PdTl2 (I4/mcm): calculated and measured properties

### Volume
| source | value | notes |
|---|---|---|
| r²SCAN | 22.54 Å³/atom | calculated |
| r²SCAN+rVV10 | 21.96 Å³/atom | calculated |
| GGA-PBE | 23.34 Å³/atom | calculated |
| GGA-PBEsol | 21.68 Å³/atom | calculated |
| PET-OMat-S (machine-learned potential) | 23.7 Å³/atom | calculated |
| expt. | 21.58 Å³/atom | diffraction |

### Superconducting temperature
| source | value | notes |
|---|---|---|
| isotropic Eliashberg theory in PBEsol | 0.8 K | calculated |
| anisotropic Eliashberg theory in PBEsol | 0.9 K | calculated |
| expt. | 1.32 K | C16 |

### Lattice constant a
| source | value | notes |
|---|---|---|
| r²SCAN | 6.79 Å | calculated |
| expt. | 6.712 Å | diffraction |

### Lattice constant c
| source | value | notes |
|---|---|---|
| r²SCAN | 5.849 Å | calculated |
| expt. | 5.748 Å | diffraction |

### Band gap
| source | value | notes |
|---|---|---|
| GGA-PBE | 0.00 eV | calculated |
| HSEsol+SOC | 0.00 eV | calculated |
| PBEsol+DMFT | 0.00 eV | calculated |
| r²SCAN | 0.00 eV | calculated |
| r²SCAN+rVV10 | 0.00 eV | calculated |
| SG4 | 0.00 eV | calculated |
| HSE | 0.00 eV | calculated |
| GGA-PBEsol | 0.00 eV | calculated |
| r²SCAN+SOC | 0.00 eV | calculated |
| expt. | 0 eV | C16, a metal, no gap |